Calculated properties

crystal & space group & observed & functional & remark & result \\
\hline
epsilon-FeSi & P213 & band gap = 0.06 eV (electrical transport) & GW (G0W0@PBEsol) & doubtful: the step to a band edge, which was taken from another method's bands, may not hold here & calculated band gap 0.2 eV \\
Ag3Sb & Pmmn & formation enthalpy = -0.5199 kJ/mol (powder) & MACE-MPA-0 (machine-learned potential) & - & formation energy 0.0 eV/atom \\